DFT results

| Compound | Space group | Case | Theory | E_form [eV per atom] | experimental value |
|---|---|---|---|---|---|
| AgGe2SbTe4 | Pm | - | r²SCAN | -0.06 | - |
| PtSb15Si16Te48 | P1 | - | r2SCAN+rVV10 | -0.13 | - |
| barium tin tetrafluoride (BaSnF4) | P4/nmm | - | rev-vdW-DF2 | -3.23 | - |
| AuNa2Sb | Cmcm | - | r2SCAN+rVV10 | -0.52 | - |
| MnK2F8 | Pnma | - | r2SCAN+rVV10 | -2.28 | - |
| Ge | P43212 | - | r²SCAN | 0.18 | - |
| CaBaTe2 | R-3m | - | r2SCAN+rVV10 | -2.00 | - |
| Na2SiO3 | Cmc21 | - | HSE | -2.43 | formation enthalpy -1528 kJ/mol (298.16 K, crystalline) |
| Co5Fe4 | I4/mmm | - | r²SCAN | -0.14 | - |
| SnCd5 | P-6m2 | - | r2SCAN+rVV10 | 0.07 | - |
| LuMn6Ge6 | P6/mmm | - | r²SCAN | -0.28 | - |
| Nb4SnSr23O32 | Cm | spin polarization neglected | r²SCAN | -2.94 | - |
| VSe2I2 | C2/m | - | r2SCAN+rVV10 | -0.51 | - |
| Y3TaO7 | C2221 | no spin | r²SCAN | -3.71 | - |
| Ag5YBa2S6 | C2/m | - | r2SCAN+rVV10 | -1.25 | - |
| TiZrTe4 | P2/m | - | vdW-DF3-opt2 | -0.79 | - |
| alpha-manganese(II) molybdate | - | - | r2SCAN+rVV10 | -2.15 | formation enthalpy -284.8 kcal/mol, or -2.058 eV/atom (298 K, solution calorimetry) |
| Cr11NbSi24 | F222 | - | r2SCANh | -0.14 | - |
| Ga5Ni2La | Immm | - | r²SCAN | -0.57 | - |
| AgCo4Sc5 | P4/mmm | - | r2SCAN+rVV10 | -0.30 | - |
| wurtzite BP | P63mc | - | r2SCAN+rVV10 | -0.48 | BP (F-43m): formation enthalpy -115 kJ/mol (give or take 0.024, from β-rhombohedral boron and white phosphorus, at 298 K, by fluorine combustion calorimetry) |
| PaSbO5 | Pmma | - | r²SCAN | -2.61 | - |
| Pb2Li2S3 | P-3m1 | - | r2SCAN+rVV10 | -0.93 | - |
| AlB2-type gadolinium diboride | - | - | r²SCAN | -0.52 | - |